WMoS4, sheet | HSEsol | conduction band minimum below the vacuum level: 4.0 eV
InCo$_2$Sb (C2/m), (100) facet, film 18.1 angstroms in thickness | MACE-MPA-0 (machine-learned potential) | γ$_{surf}$: 1.1 J m-2
Ge$_2$BiSb$_3$Te$_8$ (Pm) | vdW-DF-cx (remark: doubtful: it includes the strain energy of another functional's geometry) | ΔH$_f$: -0.1 eV/atom
GeSiO$_4$ (Pc), (010) facet, film 7.1 angstroms in thickness | GGA-PBEsol | γ$_{surf}$: 1.5 J m-2
B20 NiSi (P2$_1$3) | LDA | near-Fermi-level density of states (DOS, window half-width ≈ 0.2 eV): 0.334 states/eV per atom
Ni$_2$GeSi (P2$_1$/m), (010) facet, film 3.4 angstroms in thickness | LDA (remark: doubtful: it includes the strain energy of another functional's geometry) | γ$_{surf}$: 1.7 J m-2
Al$_2$RuNb (I$\bar{4}$m2), Ag dopant on a Ru site, 1 of 8 replaced | GGA-PBEsol | near-Fermi-level density of states (DOS, window half-width ≈ 0.4 eV): 0.565 states/eV per atom
Sb4Se3Te3 (Cm), sheet, 2 layers | HSE06@PBE (remark: doubtful) | ionization potential: 5.2 eV
H2Al2SO3, sheet | r2SCAN+D3(BJ)-ATM | mean in-plane stiffness (2D Young's modulus): 174.5 N/m
AlN | LDA | volume per atom: 10 Å³ per atom [measured: volume = 10.43 Å³/atom (diffraction)]
WTi$_2$Si$_6$ (C222) | GGA-PBEsol | ΔH$_f$: -0.6 eV/atom
TiTaSi4 (F222), (110) surface, 6.2 Å film | PET-OMat-S (machine-learned potential) | γ$_{surf}$: 2.3 J m-2